First-principles data

Formula & Space group & Case & Theory & Result & measured \\
\hline
Sr2HfIrO6 & No. 12 & pressure: 10 GPa & DFT (r2SCAN) & unit-cell edge length a 9.672 angstrom; lattice parameter b 5.556 angstrom; cell length c 5.658 angstrom; mass per unit volume 8.630 g/cm³; mean NN distance 2.086 angstrom; mean bond length between the Ir site and its 6 nearest neighbours 1.979 angstrom & - \\
Hg$_4$Zn$_4$Se$_7$Te & #156 & - & DFT (r2SCAN) & unit-cell edge length a 4.199 angstrom; cell length c 28.03 angstrom; mass per unit volume 6.765 g/cm³; mean NN distance 2.542 angstrom & - \\
ordered Ge$_{2.5}$Si$_{2.5}$C$_2$ & #160 & - & DFT (r2SCAN) & unit-cell edge length a 3.449 angstrom; cell length c 62.34 angstrom; mass per unit volume 4.279 g/cm³; mean NN distance 2.039 angstrom; minimum first-shell distance around Ge 1.982 angstrom; longest Ge–X distance (X = first-shell neighbor) 2.366 angstrom & - \\
Sc$_3$VRu$_4$ & #166 & - & DFT (r2SCAN) & unit-cell edge length a 4.444 angstrom; cell length c 21.78 angstrom; mass per unit volume 7.889 g/cm³; mean NN distance 2.625 angstrom; minimum first-shell distance around Ru 2.598 angstrom; longest Ru–X distance (X = first-shell neighbor) 3.294 angstrom & - \\
MnAgIn2Te4 & I-42m & +3% biaxial strain in the (001) plane & DFT (PBEsol) & unit-cell edge length a 6.681 angstrom; cell length c 11.93 angstrom; mass per unit volume 5.630 g/cm³; mean NN distance 2.722 angstrom; minimum first-shell distance around In 2.884 angstrom; longest In–X distance (X = first-shell neighbor) 2.884 angstrom & - \\
SrLa3Mg4 & P4/mmm & - & DFT (r2SCAN) & unit-cell edge length a 5.715 angstrom; cell length c 8.029 angstrom; mass per unit volume 3.810 g/cm³; mean NN distance 3.473 angstrom & - \\
CsUTiTe$_5$ & #51 & +1.6% biaxial strain in the (001) plane & DFT (PBEsol) & unit-cell edge length a 6.164 angstrom; lattice parameter b 8.489 angstrom; cell length c 10.01 angstrom; mass per unit volume 6.703 g/cm³; mean NN distance 3.024 angstrom; minimum first-shell distance around Ti 2.773 angstrom & CsUTiTe5 (Pmma): a = 6.13, b = 8.24, c = 10.363 Å (single crystal, 113 K, single-crystal X-ray diffraction, on the paper's own axes) \\
V5MnFe4 & P4/mmm & - & DFT (PBEsol) & unit-cell edge length a 2.839 angstrom; cell length c 14.17 angstrom; mass per unit volume 7.752 g/cm³; mean NN distance 2.453 angstrom & - \\
NiAuIn & Imma & +1.6% uniaxial strain along [010] & DFT (r2SCAN) & unit-cell edge length a 5.528 angstrom; lattice parameter b 6.751 angstrom; cell length c 5.930 angstrom; mass per unit volume 11.12 g/cm³; mean NN distance 2.637 angstrom; minimum first-shell distance around Au 2.637 angstrom & - \\
Ni8Al & I4/mmm & - & DFT (r2SCAN) & unit-cell edge length a 7.415 angstrom; cell length c 3.505 angstrom; mass per unit volume 8.557 g/cm³; mean NN distance 2.457 angstrom & - \\
NiNbGe$_2$ & #129 & spins alternating (001) planes & DFT (PBEsol) & unit-cell edge length a 3.653 angstrom; cell length c 8.728 angstrom; mass per unit volume 8.463 g/cm³; mean NN distance 2.507 angstrom & - \\
CsYHgSe3 & Cmcm & +1.5% uniaxial strain along [010] & hybrid DFT (HSE06) & unit-cell edge length a 4.264 angstrom; lattice parameter b 16.52 angstrom; cell length c 11.08 angstrom; mass per unit volume 5.611 g/cm³; mean NN distance 2.859 angstrom; minimum first-shell distance around Cs 3.725 angstrom & CsYHgSe3 (Cmcm): a = 4.223, b = 15.839, c = 10.997 Å (153 K, diffraction, on the paper's own axes); unstrained CsYHgSe3 (orthorhombic, Cmcm): density 5.954 g/cm³ (single crystal, 153 K, calculated from X-ray cell) \\
NaGaCr$_2$O$_8$ & #12 & +3.6% biaxial strain in the (100) plane & hybrid DFT (HSE06) & unit-cell edge length a 8.396 angstrom; lattice parameter b 5.643 angstrom; cell length c 7.203 angstrom; mass per unit volume 3.160 g/cm³; mean NN distance 1.717 angstrom; minimum first-shell distance around Ga 1.947 angstrom & - \\
Tl$_2$Ni$_3$Se$_4$ & #69 & - & DFT (PBEsol) & unit-cell edge length a 5.913 angstrom; lattice parameter b 10.54 angstrom; cell length c 12.10 angstrom; mass per unit volume 7.937 g/cm³; mean NN distance 2.523 angstrom & - \\
Hf2CN & C2/m & - & DFT (r2SCAN) & unit-cell edge length a 10.73 angstrom; lattice parameter b 3.236 angstrom; cell length c 5.601 angstrom; mass per unit volume 13.29 g/cm³; mean NN distance 2.271 angstrom; lattice angle β of the conventional cell 100.0 degrees & - \\
LaSc3As4Se4 & Pm & +1.5% biaxial strain in the (010) plane & hybrid DFT (HSE06) & unit-cell edge length a 7.178 angstrom; lattice parameter b 3.740 angstrom; cell length c 9.603 angstrom; mass per unit volume 5.730 g/cm³; mean NN distance 2.720 angstrom; minimum first-shell distance around Se 2.763 angstrom & - \\